{"formula": "rhombohedral In₂O₃", "sg": "R3̄", "case": "sheared by +2.25% between the [112̄0] and [11̄00] axes", "xc": "DD-r²SCANH", "calculated smallest direct gap [eV]": 3.692, "experimental value": "unstrained In2O3 (bixbyite, Ia-3): band gap = 2.9 eV (direct)"}
{"formula": "CsH2As", "sg": "C2", "xc": "TASK", "calculated smallest direct gap [eV]": 2.890}
{"formula": "ilmenite-type ZnTiO3", "sg": "R-3", "case": "+2.25% uniaxial strain along [0001], other dimensions held", "xc": "HSE", "calculated smallest direct gap [eV]": 4.768, "experimental value": "unstrained ZnTiO3 (R-3): band gap = 3.06 eV"}
{"formula": "orthorhombic ordered Sn₀.₅Si₀.₅HfO₄", "sg": "Cmmm", "case": "lattice fixed to that of SnGe₂SiO₈", "xc": "GGA-PBEsol", "calculated smallest direct gap [eV]": 2.342}
{"formula": "rhombohedral MgLu₂GeO₆", "sg": "R3", "case": "+1.2% equibiaxial strain in (0001)", "xc": "r²SCAN", "calculated smallest direct gap [eV]": 4.787}
{"formula": "Li2GeSSe2", "sg": "Imm2", "xc": "HSEsol", "calculated smallest direct gap [eV]": 1.225, "hole mass (harmonic mean over directions) [m_e]": 0.711}
{"formula": "monoclinic ScVO₄", "sg": "C2/m", "xc": "r²SCAN", "calculated smallest direct gap [eV]": 2.788, "experimental value": "ScVO4 (I41/amd): optical gap = 3.49 eV (77 K, lowest band of the luminescence excitation spectrum)"}
{"formula": "rhombohedral Cs₃SbS₃", "sg": "R3m", "xc": "HSE", "calculated smallest direct gap [eV]": 3.492}
{"formula": "cubic LiZrPdIn", "sg": "F4̄3m", "xc": "HSE", "calculated smallest direct gap [eV]": 1.433}
{"formula": "tetragonal Rb₂CaCl₂I₂", "sg": "I4/mmm", "xc": "GGA-PBEsol", "calculated smallest direct gap [eV]": 4.104}
{"formula": "triclinic KSnAlF₆", "sg": "P1", "xc": "GGA-PBEsol", "calculated smallest direct gap [eV]": 4.838}
{"formula": "LiNbO3-type ZnGeO₃", "case": "-2% uniaxial deformation along [112̄0]", "xc": "HSE", "calculated smallest direct gap [eV]": 3.713}